First-principles data

crystal	space group	system	theory	remark	ionization energy [eV]	measured
(110)-oriented SnS2 surface	I-42d	5.7 Å slab	GGA-PBE	-	5.79	SnS2 (P-3m1): ionisation energy = 6.54 eV
InS	-	Te dopant on a S site (Te(S)) in a sheet, 1-in-18 replacement	HSE06+D3(BJ)	doubtful	6.81	-
(100)-oriented rock-salt GeTe surface	-	12.0 Å slab	GGA-PBEsol	doubtful: the cells may differ in a second way, such as a distortion that only some of them made, so their differences needn't come from the stated change	4.20	-
GeTiO3	R-3	isolated sheet, 2L	GGA-PBEsol	-	5.35	-
(001)-oriented monoclinic ZrO2 surface	-	10.4 Å slab	HSE06@PBE	-	8.25	-
delta-GaSe	P63mc	sheet, 1 layer	r²SCAN+D3(BJ)	-	6.06	GaSe (P-6m2): ionisation energy = 5.4 eV (ultraviolet photoemission in ultrahigh vacuum)
wurtzite AlN	P63mc	(10-10) surface, 13.5 Å film	r²SCAN	-	5.80	AlN (P63mc): ionisation energy = 9.5 eV (air-exposed epitaxial film, unchanged after sputter and anneal, synchrotron ARUPS)
Sn2Ge4Se3Te3	Cm	(010) surface, 12.5 Å film	GGA-PBE	-	4.49	-